Simulation summary

When unstrained GaAs (F-43m) is measured, the volume is 22.59 Å³/atom (diffraction). r²SCAN predicts that wurtzite gallium arsenide (under uniaxial strain of -0.75% in the [11-20] direction) has a volume of 22.8 Å³/atom.
DFT-LDA predicts that PtNiSi (F-43m) has a volume of 14.0 Å³/atom.
GGA-PBEsol gives SbFeO3 (R3c, rhombohedral) (shear strain of +2.25% between the [11-20] and [0001] directions) a mean distance to the nearest neighbour of 1.951 Å, a shortest distance from O to its first shell of neighbours of 1.916 Å and a longest distance from O to its first shell of neighbours of 2.180 Å.
r²SCAN predicts that Ca2TaO4 (Cmce, orthorhombic) (lattice parameters set to Ca2RuO4 values) has a mean distance to the nearest neighbour of 2.065 Å and a mean distance from the Ta site to its 6 nearest neighbours of 1.994 Å.
LDA (VWN) gives ZrNbCN (P4/mmm, tetragonal) (-0.5% (001) biaxial strain) a calculated band gap of 0.00 eV.
WC predicts that Cr3Mn3Pt2 (P-6m2, hexagonal) has a density of states within about 0.2 eV of the Fermi level of 1.014 states/eV per atom.
In the lab, AgIn2 (I4/mcm) shows a volume of 22.17 Å³/atom (diffraction). GGA-PBEsol predicts that AgIn2 (I4/mmm, tetragonal) has a volume of 21.5 Å³/atom.
GGA-PBEsol gives Ba2RuNbO6 (P4/mmm, tetragonal) (under uniaxial strain of +1% in the [110] direction) a volume of 13.1 Å³/atom.